W$_{4}$Nb$_{4}$GaCs$_{3}$O$_{24}$ [P1, #1] by r2SCAN+U => shear modulus 48 GPa, Young's modulus 125 GPa
Ir$_{2}$SrP$_{2}$ [P3$_{2}$21, #154] by r2SCAN meta-GGA => density 9.54 g/cm³, energy above competing phases -100 meV/atom, cohesive energy 5.60 eV/atom
SnTaY$_{2}$C$_{2}$ [P6$_{3}$/mmc, #194] by r2SCAN meta-GGA => density 7.95 g/cm³, cohesive energy 6.47 eV/atom, states at Fermi level 0.198 per eV per atom
TiLi$_{2}$N$_{2}$ [Pmma, #51] by r2SCAN meta-GGA => bulk modulus 113 GPa
Zr8C5O4 [C2/m], (20-1) surface by r2SCAN meta-GGA => surface energy 1.20 J/m²
(112) orthorhombic NiMnSi surface by r2SCAN meta-GGA => surface energy 1.86 J/m²
Ba4Ag3Si20 [Pm-3n] by MS2 => volume 21.1 Å³ per atom
β-monocalcium silicate [P-1, #2] by r2SCAN meta-GGA => volume 13.2 Å³ per atom [expt.: volume = 12.56 Å³/atom (diffraction)]
Pd$_{3}$Hf$_{5}$ [P4/mmm, #123] by r2SCAN meta-GGA => shear modulus 51 GPa, Young's modulus 137 GPa
(101) chalcopyrite-type zinc silicon diphosphide surface by r2SCAN+rVV10 => surface energy 1.21 J/m²
(0001) TlSc$_{3}$Sb$_{2}$Te$_{2}$ surface [R-3m, #166] by r2SCAN meta-GGA => work function 3.19 eV
SnNaP [R3m, #160] by r2SCAN+rVV10 => formation energy -0.37 eV per atom